Computed values

B5PAs2Sb2 (Imm2, no. 44) by HSE12s => volume 14.7 Å³ per atom
InS (indium sulfide) (Pnnm, no. 58), +0.8% (001) biaxial strain by r²SCAN => volume 25.2 Å³ per atom [lab value: unstrained InS (Pnnm): volume 23.29 Å³/atom (diffraction)]
Ta3In3Al2 (P-62m) by GGA-PBEsol => volume 18.4 Å³ per atom
In4NAs3 (Pmm2, no. 25) by HSE03 => volume 24.7 Å³ per atom
Rb2SrSnS4 (rubidium strontium tin sulfide) (I-42m, no. 121) by r²SCAN => volume 29.5 Å³ per atom
Sr-Ag-Zn compound Sr2AgZn (Fm-3m, no. 225) by revTPSS => volume 28.7 Å³ per atom
MgTa2Se6 (magnesium tantalum selenide) (Imm2, no. 44) by HSE => volume 25.0 Å³ per atom
AgTlSnCl3F3 (P1, no. 1) by SevenNet-l3i5 (machine-learned potential) => volume 26.1 Å³ per atom
YScInN3 (yttrium scandium indium nitride) (P3m1, no. 156), -3% (0001) biaxial strain by LDA => volume 11.8 Å³ per atom
Ca-Pd-Zn-Ga compound CaPdZnGa (R3m, no. 160) by r²SCAN => volume 20.7 Å³ per atom
Sr3Mg2As4 (strontium magnesium arsenide) (C2/m, no. 12) by rev-vdW-DF2 => volume 26.9 Å³ per atom
Cu2HgZrSe2Te2 (Fmm2) by MS0 => volume 26.8 Å³ per atom